DFT results

Ni7PtSi8 in P-1 | r²SCAN, for the best-conducting or the mean polarisation (remark: above a zero of ε1 at 1.26 eV that is too damped to count) | lowest plasmon excitation energy (polarization-averaged or polarized along the best-conducting direction): 20.29 eV
Cu2MgSiSe4 in Pmn21 | HSEsol | formation enthalpy: -0.7 eV/atom
BaSrO2 in R-3m | HSE06 | calculated direct band gap: 4.00 eV | calculated band gap with SOC: 3.94 eV
Sr2Mn2O5 in Pbam | r²SCAN | max. atomic moment: 3.06 μ_B | spontaneous magnetization: 0.00 T | energy gain of the FM state over the most stable alternative spin configuration: -82 meV per magnetic atom [experimental value: ordered moment = 3.44 μB (for Mn, at 20 K, by neutron diffraction, on a powder)]
NiTaO3 in P-1 | r²SCAN+U | net magnetic moment μ: 0.0 Bohr magnetons per atom
Sc4ZnAl3 in R-3m | r²SCAN | mean atomic volume: 19 Å3/atom
DySb3S6 in P2_1/m | r²SCAN+rVV10 (remark: 4f levels left out) | calculated Kane energy at the minimum direct band gap: 0.27 eV
Ta6O (11-2) in C2/m | r²SCAN | electron work function: 3.6 eV
NaRhBi in Pnma | r²SCAN+rVV10 | density: 8.46 g cm⁻³ | energy relative to competing phases: 70 meV/atom | E_coh: 3.41 eV/atom | N(EF): 0.41 per eV per atom
BaY2PdO5 in P4/mbm | r²SCAN | mean atomic volume: 14 Å3/atom [experimental value: volume = 13.78 Å³/atom (diffraction)]
chalcopyrite-type zinc germanium diphosphide (110) | r²SCAN+rVV10 | γ_surf: 1.0 J/m2
In5Bi3 (100) in I4/mcm | r²SCAN+rVV10 | electron work function: 4.2 eV
LiCd2InSe4 in Pmn21 | TASK | calculated offset of the lowest direct gap above the band gap from the TASK meta-GGA: 0.00 eV
NaO (disodium peroxide) in Pm-3m | r²SCAN | rigidity modulus: 22 GPa | Young's modulus: 58 GPa
Ba4GaSn3 in Pmm2 | r²SCAN | bulk elastic modulus: 29 GPa
Fe13Ge2 (012) in P-1 | r²SCAN | electron work function: 4.3 eV
Y3ZnN (110) in Pm-3m | r²SCAN | electron work function: 2.5 eV
Li3Nb7O19 in P6_3/m | r²SCAN+rVV10 | density: 4.84 g cm⁻³ | E_coh: 6.47 eV/atom
TiNbB in Cmcm | anisotropic Eliashberg theory in PBEsol | superconducting transition temperature from anisotropic Eliashberg theory: 4.8 K
In3SbS6 (100) in P2_1/m | r²SCAN+rVV10 | γ_surf: 0.3 J/m2
ScHfN2 in P4/mmm, spin-orbit: if heavy | Eliashberg theory (on r²SCAN's linear response, with PBEsol's spin-orbit correction) | coherence length ξ of the defect-free superconductor from r2SCAN, with any correction for spin-orbit interaction: 1202 nm | λ⟨ω²⟩ (r2SCAN, with any SOC correction): 924 meV²
LaIrCu in Imma | r²SCAN | density: 11.91 g cm⁻³ | energy relative to competing phases: 53 meV/atom | E_coh: 5.48 eV/atom | N(EF): 0.43 per eV per atom
La12Ni6Sb (321) in Im-3, no spin | r²SCAN | γ_surf: 0.8 J/m2
corundum-type Mg4Ta2O9 | r²SCAN | density: 6.22 g cm⁻³ | energy relative to competing phases: -24 meV/atom | E_coh: 6.31 eV/atom
Hf3ZrC4 in Pm-3m | GGA-PBEsol | formation enthalpy: -1.0 eV/atom
Bi2SeS2 in R-3m, start: HSE06 | G0W0 from HSE06 with spin-orbit coupling | classification margin from one-shot GW: 0.71 eV | signed inversion gap at the G0W0 level (negative when bands are inverted): 0.71 eV
MgZnPtO4 in P4122, (211) surface | r²SCAN (remark: may be polar) | γ_surf: 1.9 J/m2
RbAg2AsS4 in I222, (010) surface | r²SCAN+rVV10 | γ_surf: 0.3 J/m2
HfMo2 in P6_3/mmc | r²SCAN+rVV10 | net magnetic moment μ: 0.0 Bohr magnetons per atom
MoPt3 in Pmmn | r²SCAN | current spin polarisation (positive for majority spin): 0.00 % | minimum plasma energy ħω_p over all directions: 2.04 eV | maximum directional plasma frequency ωp,max: 5.62 eV | resistivity scaling figure of merit ρ0 × λ: 12.8 10⁻¹⁶ Ω m² | resistivity–mean free path product along the most favorable axis: 6.2 10⁻¹⁶ Ω m² | highest ρλ among the transport axes: 46.6 10⁻¹⁶ Ω m²
wurtzite GaAs in P63mc | G0W0 with spin-orbit coupling | calculated E_gap: 1.4 eV [experimental value: GaAs (phase not stated): band gap = 1.42 eV (298 K, direct, high purity)]
La2CF in R-3m | r²SCAN, for the best-conducting or the mean polarisation (remark: above a zero of ε1 at 1.53 eV that is too damped to count) | lowest plasmon excitation energy (polarization-averaged or polarized along the best-conducting direction): 10.09 eV